According to rSCAN, B3 AlSb has a theoretical smallest direct gap of 1.824 eV. When AlSb (F-43m) is measured, the smallest direct gap is 2.3 eV.
At the HSE06 level, ZnSnN2(11-20) (#160) (6.8 Å slab) shows a theoretical smallest direct gap of 0.877 eV.
According to LDA+U, zinc blende ZnTe(110) (4.3 Å slab) has a theoretical smallest direct gap of 2.440 eV. Experiment gives bulk ZnTe (zinc blende, F-43m) a band gap of 2.25 eV.
At the r²SCAN level, the (11-20) surface of Ga2AlSbAs2 (P3m1) (4.1 Å film) shows a theoretical smallest direct gap of 2.001 eV.
According to HSE03, a two-dimensional crystal of PbZnSe2 (#160) (1L) has a theoretical smallest direct gap of 2.160 eV.
At the HSE06@PBE level, a sheet of AlSe (C2/m) (1 layer) shows a theoretical smallest direct gap of 3.350 eV.
At the HSE06+D3(BJ) level, Al2NP(11-20) (#156) (6.9 Å slab) shows a theoretical smallest direct gap of 2.403 eV.
At the LDA level, SnSi2Ge3(010) (#44) (film thickness: 18.2 Å, termination: H) shows a theoretical smallest direct gap of 0.504 eV.
At the r2SCAN+rVV10 level, a two-dimensional crystal of Sb2Te3 (#166) (1L) shows a theoretical smallest direct gap of 1.047 eV.
According to PBE0@PBE, scheelite-type NaO4I(001) (14.7 Å slab) has a theoretical smallest direct gap of 5.015 eV.
At the GLLB-SC level, Al3GaP4 (#8) shows a theoretical smallest direct gap of 2.821 eV.
At the PBE0@PBE level, the (001) surface of HfOS (P213) (8.4 Å film) shows a theoretical smallest direct gap of 4.223 eV.
At the vdW-DF level, the (001) surface of scheelite-type YAsO4 (I41/a) (5.6 Å film) shows a theoretical smallest direct gap of 3.929 eV.
At the PBEsol level, In2Ga3PAs4(100) (#119) (8.2 Å slab) shows a theoretical smallest direct gap of 1.029 eV.
According to LDA, orthorhombic ZnGeN2(100) (#33) (13.5 Å slab) has a theoretical smallest direct gap of 1.094 eV. When bulk ZnGeN2 (Pna21) is measured, the band gap is 3.3 eV (approximate value).
According to PBE+D3(BJ), a two-dimensional crystal of In2SeS (#164) (2-layer-thick film) has a theoretical smallest direct gap of 1.305 eV.